Simulation summary

| Formula | Symmetry | experiment | Method | Volume [Å³ per atom] |
|---|---|---|---|---|
| Cs₃Cu₅O₄ | C2/m | Cs3Cu5O4 (P21/c): volume = 23.04 Å³/atom (diffraction) | DFT-PBEsol | 24 |
| PdVO₂ | R3̄m | - | DFT-r2SCAN | 11 |
| perovskite-type Sc₃InB | - | volume = 18.96 Å³/atom (diffraction) | DFT-r2SCAN | 21 |
| Hf₅Si₃B | P6₃/mcm | - | DFT-r2SCAN | 17 |
| Ba₆IrAu | C2 | - | DFT-r2SCAN | 53 |
| Y₄Cr₂NbSbO₁₄ | C2/m | - | r2SCAN+U | 12 |
| Mg₂BN₂Br | P6̄m2 | - | DFT-r2SCAN | 14 |
| Ra₂SrMoO₆ | R3̄ | - | r2SCAN+U | 16 |